monoclinic Hf2As4O13F2 (C2, #5) by r2SCAN+rVV10 → cell volume per atom 15.8 A^3/atom
tetragonal Na3SbS4 (I-42m, #121) by r2SCAN+rVV10 → cell volume per atom 28.1 A^3/atom; vs observed: Na3SbS4 (P-421c): volume = 23.39 Å³/atom (diffraction)
trigonal PtPaSi (P3m1, #156) by r²SCAN → cell volume per atom 19.5 A^3/atom
orthorhombic NO (Cmcm, #63) by r2SCAN+D4 → cell volume per atom 16.3 A^3/atom